Computed values

Task: estimate the HSE06+D3(BJ) result for tantalum(IV) sulfide in Fmm2 (relaxed from Cmm2).
Answer: DOS near E_F (about ±0.4 eV) 0.515 states/eV per atom and relative energy E_rel (reference: Fmm2 structure) -2.34 meV atom⁻¹

Q: What does DFT-HSE06 give for CuAu-ordered Ga2PAs in P-4m2?
A: The theoretical VBM–CBM gap is 1.8 eV.
In experiments on Ga2PAs (alloy, F-43m), the band gap is 2.0 eV (300 K).

Q: What does DFT-r2SCAN give for Ag2Ca3N2Rh2Sr in Fmmm?
A: The bulk elastic modulus is 78 GPa.

Q: What does DFT-r2SCAN give for FeMoTi6 in I4/mmm?
A: The theoretical VBM–CBM gap is 0.0 eV.

Q: What does DFT-HSE06 give for Ag2CoSc3 in Cmmm?
A: The cell volume per atom is 18 A^3/atom.

Task: estimate the DFT-PBEsol result for F3GaTa in Pm-3m (same cell size and shape as VGaF3) (remark: doubtful: a missing or small moment may come from starting with too little spin, or none).
Answer: DOS near E_F (about ±0.4 eV) 0.905 states/eV per atom

Q: What does BEEF-vdW give for Li4IrO4 in I4/m (remark: not the ground state)?
A: The highest spin magnetic moment among all atomic sites is 1.802 Bohr magnetons.

Q: What does DFT (LDA) give for a nanosheet of antimony(III) sulfide (uniaxially strained by +1.6% along a shortest lattice vector, transverse dimensions unchanged)?
A: The VBM depth below vacuum is 5.7 eV.

Task: estimate the MACE-MPA-0 (machine-learned potential) result for CaCoGeNiSi in P4mm (remark: without LO-TO splitting).
Answer: maximum zone-center phonon frequency (no LO-TO splitting) 321 cm⁻¹

Task: estimate the r²SCAN+SOC result for MnC18N5H16O4 in P-1.
Answer: theoretical VBM–CBM gap 1.3 eV

Q: What does SevenNet-l3i5 (machine-learned potential) give for La5KS8 in I-4?
A: The arithmetic mean of the Voigt and Reuss shear moduli is 29.12 GPa, the Hill-averaged Young's modulus is 75.89 GPa, the C11 is 111.0 GPa, the C12 is 36.09 GPa, the C13 is 40.28 GPa and the C33 is 123.8 GPa.

Task: estimate the PBEsol+DMFT result for MgMnNNi2 in P4/mmm.
Answer: largest long-lived d-shell local moment in the paramagnetic state 2.831 Bohr magnetons and highest instantaneous on-site magnetic moment of the d electrons 3.125 Bohr magnetons

Task: estimate the GFN1-xTB (tight binding) result for a nanosheet of tungsten disulphide (-1% equibiaxial in-plane strain) (remark: without LO-TO splitting).
Answer: maximum zone-center phonon frequency (no LO-TO splitting) 456 cm⁻¹

Q: What does r²SCAN+rVV10 give for N2Sc4Te3 in Pnma (+3% strain applied along the [100] axis)?
A: The energy difference ΔE with respect to the unstrained lattice is 5.393 meV atom⁻¹ and the stress along the uniaxial loading direction (positive for tension) is 2.555 GPa.

Q: What does DFT-PBEsol give for Mg3Pb2S4Se2Zn in P1 ((001) plane strained biaxially by +0.75%)?
A: The cell volume per atom is 26 A^3/atom.

Q: What does DFT-r2SCAN give for CrFe4Ni3 in C2 (remark: doubtful)?
A: The average distance from the Cr site to its 12 nearest neighbors is 2.554 Å.

Task: estimate the rVV10 result for R-13 in Cmc21.
Answer: theoretical direct gap E_g,dir 6.242 eV

Q: What does DFT-r2SCAN give for Cl4I2Rb2Sn in I4/mmm?
A: The reflectivity R(λ = 589 nm) is 11.30 %, the refractive index at 589 nm is 2.012, the Im(ñ) at 589 nm is 0.033, the refractive index at 193 nm is 2.297 and the Im(ñ) at 193 nm is 1.137.

Q: What does r²SCANh give for In2Te2S3 in C2/m?
A: The theoretical direct gap E_g,dir is 1.489 eV.

Task: estimate the DFT-r2SCAN result for GeHgS2 in P3m1.
Answer: theoretical density 5.895 g/cm^3, mean distance to the closest neighbouring atom 2.659 Å, a-axis length 3.412 Å, c 9.424 Å and average distance from the Ge site to its 6 nearest neighbors 2.409 Å

Q: What does PET-MAD-S 1.6 (machine-learned potential) give for MoPd4 in I4/mmm (remark: without LO-TO splitting)?
A: The maximum zone-center phonon frequency (no LO-TO splitting) is 238 cm⁻¹.

Q: What does PET-OMat-S (machine-learned potential) give for Lu3O in P63/mcm ((10-10) plane strained biaxially by +0.8%)?
A: The cell volume per atom is 22 A^3/atom.

Task: estimate the DFT-PBEsol result for vanadium monoboride in Pnma.
Answer: cell volume per atom 9 A^3/atom
In the lab, VB (Cmcm) shows a volume of 9.16 Å³/atom (295 K, diffraction).

Task: estimate the BLYP result for Ag3HfS4Tl in P-43m.
Answer: lowest optical phonon frequency at Γ (imaginary shown as negative) 33.88 cm⁻¹

Task: estimate the DFT-HSE06 result for CoFe4NiPt6 in P4/mmm (pressurized to 6 GPa).
Answer: theoretical VBM–CBM gap 0.0 eV

Q: What does r²SCAN+D3(BJ) give for C4H10N12O8 in C2/c?
A: The minimum first-shell distance around O is 0.979 Å and the largest O–ligand distance in the first coordination shell is 1.462 Å.

Task: estimate the r²SCAN50 result for calcium telluride in Pm-3m (pressurized to 0.5 GPa).
Answer: cell volume per atom 30 A^3/atom
In experiments on CaTe (Fm-3m) at ambient pressure, the volume is 31.93 Å³/atom (diffraction).

Q: What does DFT-PBEsol give for D022 Pt3V in I4/mmm ((100) plane strained biaxially by +0.75%)?
A: The DOS near E_F (about ±0.2 eV) is 0.929 states/eV per atom, the mean Fermi velocity ⟨v_F⟩ is 3.121 10⁵ m/s, the spin polarization near the Fermi level is 27.56 %, the highest spin magnetic moment among all atomic sites is 0.546 Bohr magnetons, the energy difference ΔE with respect to the unstrained lattice is 1.512 meV atom⁻¹ and the half-trace of the in-plane stress tensor (compression negative) is 2.490 GPa.
In the lab, unstrained Pt3V (phase not stated) shows an ordered moment of 1 μB (for V, 1.7 K, atomically ordered).

Q: What does BEEF-vdW give for ZrNb2WSe8 in Pmm2?
A: The DOS near E_F (about ±0.4 eV) is 0.578 states/eV per atom.

Task: estimate the DFT-r2SCAN result for Al7Sb5As2 in R3m.
Answer: theoretical VBM–CBM gap 0.9 eV

Q: What does DFT-HSE06 give for monoclinic Nb12O33W ((100) plane strained biaxially by +0.5%)?
A: The a-axis length is 22.29 Å, the b is 3.828 Å, the c is 17.87 Å, the theoretical density is 4.777 g/cm^3, the mean distance to the closest neighbouring atom is 1.845 Å and the minimum first-shell distance around Nb is 1.773 Å.
When Nb12O33W (C2) is measured, a = 22.3, b = 3.828, c = 17.749 Å (single crystal, single-crystal X-ray diffraction, on the paper's own axes).

Task: estimate the r²SCAN+D3(BJ)-ATM result for H8NO2PSi2 in P21/c.
Answer: lowest optical phonon frequency at Γ (imaginary shown as negative) 35.91 cm⁻¹, mean clamped-ion dielectric constant 2.803 and orientationally averaged refractive index in the long-wavelength limit 1.674